With r2SCAN meta-GGA, we obtain for Ba6SnNb4O18 (space group R-3m) a G of 66 GPa and a Young's modulus E of 169 GPa.

Calculations on Ba2PtGe3 (space group P6/mmm) (spin-orbit: if heavy) with the bands' velocities (r2SCAN, with PBEsol's spin-orbit correction) yield a r²SCAN intraband plasma frequency with spin-orbit coupling correction, if any of 2.28 eV.

With Boltzmann equation in r2SCAN, with Ta's mass set to 92.9, we obtain for AlTaO4 (space group C2/m) (temperature: 300, mass of: Ta, mass: 92.9) a wave-like tunneling fraction of the lattice thermal conductivity at 300 K from the Boltzmann transport equation in r2SCAN with the mass of one element altered of 2.05 %, a four-phonon scattering fraction for heat-carrying modes at 300 K from the Boltzmann transport equation with r2SCAN and an altered atomic mass for one element of 3.0 %, a phonon mean free path at 50% cumulative lattice thermal conductivity at 300 K (BTE, r2SCAN, one element's mass changed) of 92.3 nm, a lattice thermal conductivity along the a axis at 300 K from the Boltzmann transport equation in r2SCAN with the atomic mass of one element changed of 16.37 W/(m K), a κl,b (300 K, BTE, r2SCAN, mass substitution on one element) of 22.43 W/(m K) and a c-axis lattice thermal conductivity at 300 K from the Boltzmann transport equation in r2SCAN with the atomic mass of one element altered of 16.89 W/(m K).

Calculations on HfTiAl (space group P63/mmc) with r2SCAN, with independent particles yield a thin-film extinction coefficient (k) at λ = 365 nm of 2.77 and a n (film, λ = 365 nm) of 2.38.

Calculations on the Ca2CdZnS4(101) surface (space group I-42m) with r2SCAN meta-GGA (remark: perhaps lowered by a distortion) yield a surface formation energy of 0.54 J m-2.

Calculations on In4SnSb2Se (space group I-42m) with HSE06 hybrid DFT yield a theoretical smallest valence-to-conduction band separation at the same k-point of 0.20 eV.

With r2SCAN meta-GGA, we obtain for ordered Sr0.25Ca0.75O (space group Pm-3m) an E_form of -3.12 eV atom⁻¹.

Calculations on Sr2Ca2Sb2O (space group I4/mmm) with r2SCAN meta-GGA yield an E_form of -1.90 eV atom⁻¹.

With AMSET (on r2SCAN's bands), we obtain for Na2CdGe2S6 (space group Cc) an electron mobility in the photodiode of 13.3 cm²/Vs and a μh (photodiode) of 5.4 cm²/Vs.

Calculations on β-MoB2 (space group R-3m) with r2SCAN meta-GGA yield a bulk elastic modulus of 312 GPa. Experimentally, it has a bulk modulus of 296 GPa (powder, synchrotron XRD in diamond anvil cell).

Calculations on Hf2ZrN4 (space group Cmcm) with strained cells' levels (r2SCAN, without spin-orbit coupling) yield an electron DP constant of 5.3 eV.

With the Boltzmann equation for a metal (r2SCAN, scaled by Ziman's formula, with PBEsol's spin-orbit correction), we obtain for BaHg2Sn2 (space group P4/nmm) (spin-orbit: if heavy) an electrical resistivity due to phonon scattering at 77 K in the Ziman approximation, using r2SCAN with any correction for spin-orbit interaction of 14.73 μΩ·cm.